## Au2PbPSb (Amm2)
SevenNet-l3i5 (machine-learned potential) results
cell volume per atom: 26.5 Å³ per atom

## YPtAl (P-62m)
DFT-PBEsol results
cell volume per atom: 19.3 Å³ per atom

## NaAg3Cr2O6 (Pc)
PBE+U results
cell volume per atom: 13.5 Å³ per atom

## zirconium(IV) oxide (ZrO2) (Pca21), (001)-plane biaxial strain: +1%
rigid-ion Morse (force field) results
cell volume per atom: 11.6 Å³ per atom
experiment: unstrained ZrO2 (Pca21): volume 11.28 Å³/atom (diffraction)

## K4SiCO6 (C2), at 8 GPa
SevenNet-l3i5 (machine-learned potential) results
cell volume per atom: 14.7 Å³ per atom

## AsGa3N4 (P3m1)
DFT-PBE results
cell volume per atom: 13.1 Å³ per atom

## BaSrTe2O6 (Pm)
DFT (LDA) results
cell volume per atom: 16.6 Å³ per atom

## NaAgCl2 (P-3m1)
PET-OMAD-S (machine-learned potential) results
cell volume per atom: 21.1 Å³ per atom

## ordered Si0.5Sn0.5 (Pm-3m)
DFT (LDA) results
cell volume per atom: 20.3 Å³ per atom

## hexagonal lanthanum sesquioxide, (0001)-plane biaxial strain: +0.8%
DFT-r2SCAN results
cell volume per atom: 16.5 Å³ per atom
experiment: unstrained La2O3 (Ia-3): volume 18.62 Å³/atom (diffraction)

## GeSi2 (P3m1)
PET-OMat-S (machine-learned potential) results
cell volume per atom: 21.4 Å³ per atom

## zinc-blende GaN (F-43m), +2.25% uniaxial strain along [111]
MACE-MPA-0+D3(BJ) (machine-learned potential) results
cell volume per atom: 11.6 Å³ per atom
experiment: unstrained GaN (P63mc): volume 11.52 Å³/atom (diffraction)

## ordered Zr0.5Ti0.5Si (Pmn21), -4.5% [010] uniaxial strain
DFT-r2SCAN results
cell volume per atom: 15.9 Å³ per atom

## NbMnSi (P-62m)
WC results
cell volume per atom: 13.5 Å³ per atom
experiment: volume 14.07 Å³/atom (diffraction)

## indium(II) sulfide (InS) (Pnnm)
DFT-r2SCAN results
cell volume per atom: 24.9 Å³ per atom
experiment: volume 23.29 Å³/atom (diffraction)

## NbCo2 (Fd-3m), -0.5% biaxial strain in the (111) plane
PET-OMat-S (machine-learned potential) results
cell volume per atom: 12.6 Å³ per atom
experiment: unstrained NbCo2 (Fd-3m): volume 12.95 Å³/atom (diffraction)

## carborundum (SiC) (Amm2)
PET-OMAD-S (machine-learned potential) results
cell volume per atom: 10.9 Å³ per atom
experiment: SiC (R3m): volume 10.36 Å³/atom (diffraction)

## ordered Ge0.2Si0.8 (R3m)
DFT-PBEsol results
cell volume per atom: 20.5 Å³ per atom

## Rb2KTaO8 (I-42m)
DFT-r2SCAN results
cell volume per atom: 16.1 Å³ per atom

## TiMoNb3Ru5 (Pm), +2% [100] uniaxial strain
MACE-MPA-0 (machine-learned potential) results
cell volume per atom: 15.6 Å³ per atom

## K2Be2AsSb (P-6m2)
SCAN results
cell volume per atom: 24.9 Å³ per atom

## InAl3P3As (Pmm2)
GFN1-xTB (tight binding) results
cell volume per atom: 22.6 Å³ per atom

## SnSi5C6 (P3m1), +1.6% [0001] uniaxial strain
MACE-MPA-0+D3(BJ) (machine-learned potential) results
cell volume per atom: 11.3 Å³ per atom

## NaLi2CuZrSe4 (P-42m)
PET-OMat-S (machine-learned potential) results
cell volume per atom: 26.7 Å³ per atom

## B1 hafnium(III) nitride
DFT-PBE results
cell volume per atom: 11.7 Å³ per atom
experiment: volume 11.53 Å³/atom (diffraction)

## CdZn5Se6 (Amm2)
SevenNet-0+D3(BJ) (machine-learned potential) results
cell volume per atom: 25.5 Å³ per atom

## CoPtSi2 (Pm), at 3 GPa
DFT (LDA) results
cell volume per atom: 12.7 Å³ per atom

## Mg2Pb (Fm-3m), -0.75% biaxial strain in the (001) plane
DFT-PBE results
cell volume per atom: 27.3 Å³ per atom
experiment: unstrained Mg2Pb (Fm-3m): volume 26.62 Å³/atom (diffraction)

## SnCuO2 (P4mm)
vdW-DF-cx results
remark: doubtful: it relaxed to a cell whose proportions differ from the given one's by over 8%
cell volume per atom: 14.3 Å³ per atom

## Hf2SnO6 (P-3m1)
MACE-MPA-0 (machine-learned potential) results
cell volume per atom: 11.0 Å³ per atom

## NaCl-type thorium monosulphide
rVV10 results
cell volume per atom: 24.0 Å³ per atom
experiment: volume 22.93 Å³/atom (diffraction)

## MgZnO2 (P3m1), at 5 GPa
DFT-PBEsol results
cell volume per atom: 11.4 Å³ per atom